* pyrite-type zinc disulfide, on the r2SCAN structure: B3LYP computed direct band gap 3.32 eV
* RbPb2Br5 in I4/mcm, on the r2SCAN+rVV10 structure: mBJ computed direct band gap 3.88 eV; vs experiment: optical gap = 3.47 eV (polarized optical absorption edge)
* defect chalcopyrite zinc gallium sulfide: optB88-vdW computed direct band gap 2.19 eV
* Cd4As2Br3 in Pa-3, #205, on the r2SCAN+rVV10 structure: HSE computed direct band gap 1.89 eV